MoCoBa2O6 (No. 225) was studied in DFT-PBE, where its ΔH_f equals -2.20 eV atom⁻¹.

AgInSn2S6 (C2/m) was studied in DFT-r2SCAN, where its ΔH_f equals -0.52 eV atom⁻¹.

CrAs3O6 (No. 39) was studied in r2SCAN+U, where its ΔH_f equals -1.53 eV atom⁻¹.

In the lab, AuCu (P4/mmm) shows a formation enthalpy of -18 kJ/mol. Within DFT-r2SCAN, AuCu II is found to have a ΔH_f of -0.05 eV atom⁻¹.

As measured, MnSe (α, Fm-3m) has a formation enthalpy of -0.9219 eV/atom (298.15 K, evaluated from high-temperature and solubility data). NiAs-type MnSe (P63/mmc) was studied in DFT-r2SCAN, where its ΔH_f equals -0.93 eV atom⁻¹.

Cu6NaCsS4 (No. 160) was studied in DFT-r2SCAN, where its ΔH_f equals -0.53 eV atom⁻¹.

CsTcBr3 (P63/mmc) was studied in r2SCAN+rVV10, where its ΔH_f equals -0.97 eV atom⁻¹.

Within DFT-r2SCAN, Cs2As4O7 (No. 5) is found to have a ΔH_f of -1.49 eV atom⁻¹.